DFT results

MgSeO4 [I41/a] / r²SCAN / density ρ: 4.34 g/cm³ / energy of cohesion: 4.07 eV atom⁻¹
Si: the Si(001) surface with 2 P and 4 H added, structure 885ca4 / PBEsol / energy relative to the starting structure: -0.54 eV
AlLiTe2 [I-42d] / r2SCAN+rVV10 / average volume per atom: 29.8 Å³/atom
SnPtAc(110) slab [I41md] / r2SCAN+rVV10 / electron work function: 3.67 eV
monoclinic Li2CO3 / r²SCAN / ΔE_f: -2.02 eV atom⁻¹ [experiment: formation enthalpy -1200 kJ/mol, or -2.1 eV/atom (thermochemical compilation)]
PtLu [Cmcm] / PBE / ΔE_f: -1.25 eV atom⁻¹ [experiment: PtLu (Pnma): formation enthalpy -236.8 kJ/mol (298 K, high temperature calorimetry)]
KVO5Se [P21/c] / r²SCAN / ΔE_f: -1.86 eV atom⁻¹
Ba3PN(100) slab [P21/c] / r2SCAN+rVV10 / surface formation energy: 0.52 J m⁻²